Ru3Ir (0001) (P63/mmc, no. 194) / r²SCAN / WF 5.18 eV
FeB-type MnB (Pnma), (210) surface / r²SCAN / γ_surf 2.48 J m⁻²
Na5WSbSe8 (C2, no. 5) / r2SCAN+rVV10 / B0 18 GPa
Ca2Sb (I4/mmm, no. 139) / r²SCAN / mean atomic volume 31.6 Å³/atom; vs lab value: Ca2Sb (I4mm): volume 30.04 Å³/atom (diffraction)
SrCaBiTaO6 (R3), (01-12) surface / r²SCAN (remark: perhaps lowered by a distortion) / γ_surf 1.07 J m⁻²
KSb (P3221, no. 154) / HSE06+D3 / enthalpy of formation -0.41 eV atom⁻¹; vs lab value: KSb (P21/c): formation enthalpy -82.42 kJ/mol (298.15 K, National Bureau of Standards selected value)
Sr2ZnN2 (I4/mmm, no. 139) / r2SCAN+rVV10 / B0 75 GPa
Pt2SbTe3 (R-3, no. 148) / r²SCAN / shear modulus μ 39 GPa / E 104 GPa
Co3Ni2Cu (P4/mmm, no. 123) / r²SCAN (remark: the magnetic order is undecided) / largest local moment 2.00 μB / magnetic polarization J 1.22 T / abs(P(EF)) 62 % / ferromagnetic stabilization energy relative to the lowest competing magnetic order 3 meV per magnetic atom
KSc4S6 (P2/m, no. 10), non-spin-polarized / r²SCAN / crystal density 2.69 g/cm³ / atomization energy per atom 5.28 eV atom⁻¹ / total DOS at the Fermi energy 0.292 per eV per atom
RbKHf6Ti9C12O6 (P312) / r²SCAN / magnetization M 0.00 Bohr magnetons per atom
NaCl-type neodymium monoxide / r²SCAN / crystal density 8.38 g/cm³ / energy above the convex hull of competing phases 65 meV/atom / total DOS at the Fermi energy 0.39 per eV per atom
ordered K0.5Li0.5YGeS3 (P21/m, no. 11) / r2SCAN+rVV10 / mean atomic volume 24.3 Å³/atom
BiMg2TaO6 (01-12) (R3, no. 146) / r²SCAN / γ_surf 0.98 J m⁻²
Pt3Be (Pm-3m, no. 221) / r²SCAN / B0 248 GPa
Sc15VFeRu8Pt7 (10-11) (R3m, no. 160) / r²SCAN / γ_surf 1.90 J m⁻²